First-principles data

Crystal	Space group	Case	Functional	Theoretical band gap [eV]	experimental value
LaInTe	P4/nmm	-	HSE06	0.0	-
LiO	P4_2/mmc, No. 131	-	SCAN+rVV10	0.0	LiO (P63/mmc): optical gap 3.0 eV (powder, 295 K, UV/Vis diffuse reflectance)
BaCuSn	P4/nmm, No. 129	-	HSE06	0.0	-
BaSrW2O8	I-4	-	DD-r2SCANH	7.8	-
AlScGa	P63/mmc	on the lattice of MgScGa	r²SCAN	0.0	-
SrAgZn2Al	Imm2	-	LDA	0.0	-
MgZn2Te3	Imm2	-	DD-r2SCANH	2.9	-
RbBaSrO6Br	R3m, No. 160	in the unit cell of RbBaSrO6I	HSE06	2.5	-
ordered SrGe0.5Si0.5N2	I-4, No. 82	in the unit cell of Ca2GeSiN4	B3PW91	5.4	-
Rb4AuI3	Cmmm, No. 65	-	r2SCAN0	4.8	-
Ba4O3F2	C2/m, No. 12	-	HSE06	4.2	-
MgGa2SeSTe2	P1, No. 1	-	PBEsol	1.5	-